DFT results

Formula & Space group & System & Theory & Volume [Å³/atom] & measured \\
\hline
GaAlN2 & P2/m & - & PBEsol & 11.7 & - \\
Ga$_3$AsP$_2$O$_{12}$ & C2, #5 & -1.6% equibiaxial strain in (001) & r2SCAN & 12.8 & - \\
ordered Ge$_{0.7}$Si$_{0.3}$ & R3m, #160 & - & Tersoff (force field) & 21.8 & - \\
CsCl-type MgDy & - & - & PET-OMat-S (machine-learned potential) & 27.0 & volume 27.13 Å³/atom (diffraction) \\
MgZn4O5 & C2/m & -1% biaxial strain in the (001) plane & MACE-MPA-0+D3(BJ) (machine-learned potential) & 9.7 & - \\
CdZnGeO4 & Imma & - & PBEsol & 11.6 & - \\
Na$_2$LiScF$_6$ & Fm-3m, #225 & - & r2SCAN & 12.3 & - \\
ordered InTe$_{0.5}$Se$_{0.25}$S$_{0.25}$ & P3m1, #156 & -0.75% equibiaxial strain in (0001) & PBE+D3(BJ) & 30.8 & - \\
cubic Laves phase MgZn$_2$ & - & - & r2SCAN & 16.0 & MgZn2 (P63/mmc): volume 16.23 Å³/atom (diffraction) \\
ordered InTe$_{0.25}$Se$_{0.5}$S$_{0.25}$ & P3m1, #156 & P3m1-ordered, unlike-pair fraction 0% & PBE+D3(BJ) & 30.1 & - \\
CoAg4 & P-1 & - & EAM (force field) & 15.9 & - \\
Sn2BiTaO6 & Fm-3m & - & SevenNet-l3i5 (machine-learned potential) & 15.6 & - \\
HfTiC & R3m & +0.5% biaxial strain in the (10-10) plane & PBEsol & 14.5 & - \\
ordered K$_{0.5}$Na$_{0.5}$Cl & P-3m1, #164 & +1.5% equibiaxial strain in (0001) & LDA & 24.4 & - \\
V2WP3 & P-62c & - & PET-OMAD-S (machine-learned potential) & 13.4 & - \\
KGaSe$_2$ & I-42d, #122 & +2.4% equibiaxial strain in (001) & PET-MAD-S 1.6 (machine-learned potential) & 29.3 & - \\